{"formula": "BaRb2SnTe4", "sg": "I-42m, no. 121", "xc": "DFT-HSE06", "calculated smallest valence-to-conduction band separation at the same k-point [eV]": 1.77}
{"formula": "F4LuTl", "sg": "P3121, no. 152", "xc": "DFT-HSE06", "calculated smallest valence-to-conduction band separation at the same k-point [eV]": 5.65, "calculated Eg^SOC [eV]": 5.41, "calculated density [g/cc]": 7.44, "E_hull (compound itself excluded from the hull) [meV atom⁻¹]": 8}
{"formula": "scheelite O4SrW", "expt.": "density = 6.372 g/cm³ (tetragonal, X-ray)", "xc": "DFT-HSE06", "calculated smallest valence-to-conduction band separation at the same k-point [eV]": 6.18, "calculated density [g/cc]": 6.26, "E_hull (compound itself excluded from the hull) [meV atom⁻¹]": -134}
{"formula": "Br6HfTl2", "sg": "Fm-3m, no. 225", "xc": "DFT-HSE06", "calculated smallest valence-to-conduction band separation at the same k-point [eV]": 4.07}
{"formula": "BeMoO4", "sg": "P63, no. 173", "xc": "DFT-HSE06", "calculated smallest valence-to-conduction band separation at the same k-point [eV]": 5.48}
{"formula": "K2PdS6", "sg": "P42/m, no. 84", "xc": "DFT-HSE06", "calculated smallest valence-to-conduction band separation at the same k-point [eV]": 2.33}
{"formula": "B2Cu2S3Se", "sg": "P2221, no. 17", "xc": "DFT-r2SCAN", "calculated smallest valence-to-conduction band separation at the same k-point [eV]": 1.90}
{"formula": "GaH2K", "sg": "Cmcm, no. 63", "xc": "DFT-HSE06", "calculated smallest valence-to-conduction band separation at the same k-point [eV]": 1.80}
{"formula": "CsBaPS4", "sg": "P21/m", "xc": "DFT-PBE", "calculated smallest valence-to-conduction band separation at the same k-point [eV]": 2.60}
{"formula": "hexagonal Br3CdCs", "expt.": "optical gap = 4.1 eV (experimental value quoted from earlier work)", "xc": "DFT-HSE06", "calculated smallest valence-to-conduction band separation at the same k-point [eV]": 4.14}
{"formula": "Li2BiO3", "sg": "C2", "xc": "DFT-r2SCAN", "calculated smallest valence-to-conduction band separation at the same k-point [eV]": 1.69}
{"formula": "BLiNa2O3", "sg": "P21/m, no. 11", "xc": "DFT-HSE06", "calculated smallest valence-to-conduction band separation at the same k-point [eV]": 5.50}
{"formula": "Cr3O13Zn4", "sg": "P-43m, no. 215", "xc": "r²SCAN+U", "calculated smallest valence-to-conduction band separation at the same k-point [eV]": 2.68}
{"formula": "BrHgI", "sg": "Cmc21, no. 36", "expt.": "BrHgI (alloy, Cmc21): band gap = 2.7 eV (approximate absorption edge from UV-vis diffuse reflectance)", "xc": "r²SCAN+D4", "calculated smallest valence-to-conduction band separation at the same k-point [eV]": 2.53}
{"formula": "OsSnTiZn", "sg": "F-43m, no. 216", "xc": "DFT-HSE06", "calculated smallest valence-to-conduction band separation at the same k-point [eV]": 0.33}
{"formula": "As2CdP2", "sg": "P21/c, no. 14", "xc": "DFT-HSE06", "calculated smallest valence-to-conduction band separation at the same k-point [eV]": 1.01}